Calculated properties

In the lab, unstrained WO3 (phase not stated) shows a band gap of 2.8 eV (indirect, approximate). PBE0@PBE predicts that tungstia [Cmcm, orthorhombic] (uniaxially strained by +3.6% along [001]) has a calculated band gap of 3.16 eV.

PBE+D3(BJ) predicts that Ba$_3$Cd$_2$As$_4$ [C2/m, monoclinic] ((100)-plane biaxial strain: +0.5%) has a calculated band gap of 0.00 eV.

DFT-PBEsol gives TaCrCN [Pmm2, orthorhombic] a calculated band gap of 0.00 eV.

Measurements on Al0.5Ga1.5O3 (alloy, monoclinic beta, C2/m) find a band gap of 5.15 eV (film, XPS energy loss onset). HSE06@PBE predicts that ordered Al$_{0.5}$Ga$_{1.5}$O$_3$ [Cm, monoclinic] ((001)-plane biaxial strain: -0.75%) has a calculated band gap of 4.57 eV.